{"formula": "TaTi2Si2C5", "sg": "P3m1", "xc": "GGA-PBEsol", "volume [Å³ per atom]": 12.1}
{"formula": "cubic palladium telluride PdTe", "sg": "Fm3̄m, #225", "case": "+1.5% biaxial strain in the (001) plane", "measured": "unstrained PdTe (P63/mmc): volume 21.17 Å³/atom (diffraction)", "xc": "GGA-PBEsol", "volume [Å³ per atom]": 21.3}
{"formula": "rhombohedral InGa₃BBi₅", "sg": "R3m, #160", "xc": "GGA-PBEsol", "volume [Å³ per atom]": 30.6}
{"formula": "defect chalcopyrite HgGa2Se4", "sg": "I-4", "case": "+1% uniaxial strain along [001]", "xc": "r²SCAN", "volume [Å³ per atom]": 26.2}
{"formula": "tetragonal barium uranium copper oxide Ba₂UCuO₆", "sg": "I4/mmm, #139", "xc": "CAM-B3LYP", "volume [Å³ per atom]": 15.1}
{"formula": "monoclinic barium calcium lanthanum nitride Ba₃CaLa₂N₄", "sg": "Pm, #6", "case": "at 4.5 GPa", "xc": "GGA-PBEsol", "volume [Å³ per atom]": 22.3}
{"formula": "monoclinic calcium niobium oxide CaNb₂O₆", "sg": "C2/m, #12", "measured": "CaNb2O6 (Pbcn): volume 12.41 Å³/atom (diffraction)", "xc": "MS-B86bl", "volume [Å³ per atom]": 14.3}
{"formula": "tetragonal Co-Ni-Li compound CoNi₁₂Li₃", "sg": "P4/mmm, #123", "xc": "GGA-PBEsol", "volume [Å³ per atom]": 10.4}
{"formula": "Cs2GeClBr3", "sg": "Immm", "case": "-3% biaxial strain in the (001) plane", "xc": "SCAN+rVV10", "volume [Å³ per atom]": 34.7}
{"formula": "orthorhombic W-Au compound WAu₃", "sg": "Pmmn, #59", "case": "+0.75% uniaxial strain along [010]", "xc": "HSE12", "volume [Å³ per atom]": 16.8}
{"formula": "rhombohedral Pb₂Y₂ZnW₂O₁₂", "sg": "R3̄, #148", "case": "-0.5% biaxial strain in the (0001) plane", "xc": "GGA-PBEsol", "volume [Å³ per atom]": 12.4}
{"formula": "monoclinic Hf₂TiSiO₈", "sg": "P2/m, #10", "xc": "r²SCAN", "volume [Å³ per atom]": 10.8}
{"formula": "Mg3N2", "sg": "P63/mmc", "xc": "PET-OMAD-S (machine-learned potential)", "volume [Å³ per atom]": 12.6}
{"formula": "trigonal Cd₃Zn₅S₄Se₄", "sg": "P3m1, #156", "case": "at 6 GPa", "xc": "GGA-PBEsol", "volume [Å³ per atom]": 21.0}
{"formula": "tetragonal beryllium tin lead phosphide Be₂SnPbP₄", "sg": "I4̄, #82", "xc": "GGA-PBEsol", "volume [Å³ per atom]": 20.0}
{"formula": "rhombohedral lanthanum indium sulfide LaInS₂", "sg": "R3̄m, #166", "case": "+1.5% biaxial strain in the (0001) plane", "xc": "GGA-PBEsol", "volume [Å³ per atom]": 28.0}
{"formula": "trigonal Cu₂SnSTe₂", "sg": "P3m1, #156", "xc": "MACE-MPA-0 (machine-learned potential)", "volume [Å³ per atom]": 21.8}
{"formula": "HfTa2NiSi4", "sg": "Pmm2", "case": "at 3 GPa", "xc": "HSE", "volume [Å³ per atom]": 14.8}
{"formula": "cubic Ba₂GaSbO₆", "sg": "Fm3̄m, #225", "xc": "GGA-PBEsol", "volume [Å³ per atom]": 13.0}
{"formula": "rhombohedral Al₅Sb₄As", "sg": "R3̄m, #166", "xc": "r²SCAN", "volume [Å³ per atom]": 22.4}
{"formula": "monoclinic TeBr₃", "sg": "Cm, #8", "xc": "HSE06+D3", "volume [Å³ per atom]": 36.9}
{"formula": "orthorhombic Hf-Nb-Pt compound Hf₃Nb₃Pt₂", "sg": "Pmm2, #25", "case": "-1.5% uniaxial strain along [010]", "xc": "r2SCAN+SOC", "volume [Å³ per atom]": 18.1}
{"formula": "rhombohedral scandium zinc gallium oxide ScZnGaO₄", "sg": "R3m, #160", "case": "+2.4% biaxial strain in the (0001) plane", "xc": "PET-OMAD-S+D3(BJ) (machine-learned potential)", "volume [Å³ per atom]": 11.3}
{"formula": "Ta2Ag9Ni", "sg": "P4/mmm", "xc": "HSE", "remark": "doubtful", "volume [Å³ per atom]": 17.6}
{"formula": "tetragonal Ba₃Tb₂O₅Cl₂", "sg": "I4/mmm, #139", "case": "+1.2% biaxial strain in the (110) plane", "xc": "SevenNet-l3i5 (machine-learned potential)", "volume [Å³ per atom]": 21.5}
{"formula": "tetragonal iridium tin germanide Ir₆SnGe", "sg": "P4₂/mcm, #132", "xc": "GGA-PBEsol", "volume [Å³ per atom]": 14.8}
{"formula": "monoclinic tantalum oxide Ta₂O₅", "sg": "C2/m, #12", "case": "+2.4% uniaxial strain along [100]", "measured": "unstrained Ta2O5 (Pmmm): volume 12.73 Å³/atom (diffraction)", "xc": "GGA-PBEsol", "volume [Å³ per atom]": 18.3}
{"formula": "β-InSe", "case": "-2% biaxial strain in the (0001) plane", "xc": "r2SCAN+D4", "volume [Å³ per atom]": 29.1}
{"formula": "Nb10Pb7", "sg": "P-31m", "xc": "r²SCAN", "volume [Å³ per atom]": 21.2}
{"formula": "monoclinic NaCP", "sg": "Cm, #8", "case": "at 0.5 GPa", "xc": "optPBE-vdW", "volume [Å³ per atom]": 22.0}
{"formula": "Mn16GaGe", "sg": "C2/m", "xc": "GGA-PBEsol", "volume [Å³ per atom]": 10.7}
{"formula": "Cd2GeSiN4", "sg": "I-42m", "xc": "PET-OMat-S (machine-learned potential)", "volume [Å³ per atom]": 12.8}